DFT results

Task: estimate the r2SCAN+rVV10 result for HfGeTe<sub>4</sub> (C2/m).
Answer: cell volume per atom 33.0 Å³/atom
Experimentally, HfGeTe4 (Cmc21) has a volume of 29.03 Å³/atom (290 K, diffraction).

Task: estimate the r2SCAN result for Ba<sub>3</sub>PCl<sub>3</sub> (Pm-3m).
Answer: cell volume per atom 37.4 Å³/atom